[PBEsol] rhombohedral Ag1 Cr1 S2 (R3m), biaxial ε∥ = +2%, (0001) plane: unit-cell edge length a = 3.545 Å, cell length c = 19.69 Å, volumetric mass density = 5.207 g/cm³, mean nearest-neighbor separation = 2.388 Å, minimum first-shell distance around Cr = 2.372 Å, longest Cr bond length in the first coordination shell = 2.427 Å [expt.: unstrained Ag1 Cr1 S2 (trigonal layered R3m): a = 3.499, c = 20.549 Å (ceramic, 300 K, powder XRD)]
[PBEsol] 14H-SiC, biaxial ε∥ = -1.6%, (0001) plane: unit-cell edge length a = 3.035 Å, cell length c = 35.44 Å, volumetric mass density = 3.297 g/cm³, mean nearest-neighbor separation = 1.867 Å, minimum first-shell distance around Si = 1.866 Å, longest Si bond length in the first coordination shell = 1.892 Å [expt.: unstrained SiC (P3m1): a = 3.08, c = 35.277 Å (diffraction); unstrained SiC (phase not stated): density = 3200 kg/m³ (filament)]